First-principles data

crystal, space group, system, lab value, functional, volume [Å³ per atom]
Rb2AgTeH, P4/mmm, -, -, PET-MAD-S 1.6 (machine-learned potential), 29.8
Au1 Mg1 Si2 Sr1, #22, -, -, optPBE-vdW, 21.0
Cu2 Hg1 S1 Se1 Sn1 Te2, #8, -, -, HSE06 hybrid DFT, 26.8
Bi1 La1 Na2 Te4, #10, -, -, r2SCAN meta-GGA, 34.0
SrAu2Ge2, I4/mmm, -, volume = 21.05 Å³/atom (diffraction), rev-vdW-DF2, 22.8
H1 Lu1 S1, #187, -, -, PET-OMat-S (machine-learned potential), 14.1
B2 NiMn, -, [110] axis strained uniaxially by -1.6%, unstrained NiMn (Pm-3m): volume = 13.23 Å³/atom (diffraction), HSEsol, 12.4
As2 Br2 O6 Ti1, #147, -, -, r2SCAN+D3(BJ), 16.6
Mo1 S3 Sn1 Te1, #156, at 4 GPa, -, rVV10, 21.4
Ge2 Pt4 Zn1, #123, -, -, r2SCAN meta-GGA, 15.6
MoNi3, P63/mmc, -, MoNi3 (Pmmn): volume = 11.90 Å³/atom (diffraction), r2SCAN+rVV10, 11.5
Nb6 Pd1 Ta1, #200, -, -, MACE-MPA-0 (machine-learned potential), 18.1
RbNaAg2Se2, P-3m1, -, -, MS-PBEl, 27.0
Al4 As3 B2 P3, #156, -, -, r2SCAN+D4, 18.5
Si1 Te4 Zn2, #121, -, -, r2SCAN meta-GGA, 30.5
Ba1 Sr1 Zn4, #71, -, -, PET-OMat-S (machine-learned potential), 27.5
As1 Sc2, #189, -, -, LAK, 20.5
Ag1 Cd1 Hf1 Pd1, #216, -, -, r2SCAN meta-GGA, 17.9
Al3 Ga2 N5, #139, -, -, PET-MAD-S 1.6 (machine-learned potential), 8.7
SnPb5C2, I-4, -, -, DFT (PBEsol), 27.2
Ruddlesden-Popper barium orthostannate, #139, "(001) biaxial strain, ε = -1.6%", unstrained Ba2SnO4 (I4/mmm): volume = 16.17 Å³/atom (diffraction), rigid-ion Morse (force field), 16.0
Cd3 S2 Te2 Zn1, #156, at 1.5 GPa, -, PET-MAD-S 1.6 (machine-learned potential), 27.6
As1 Fe4 Sb1, #74, -, -, DFT (PBEsol), 13.9
Hg2 S3 Se3 Zn4, #156, [0001] axis strained uniaxially by -1%, -, Stillinger-Weber (force field), 22.9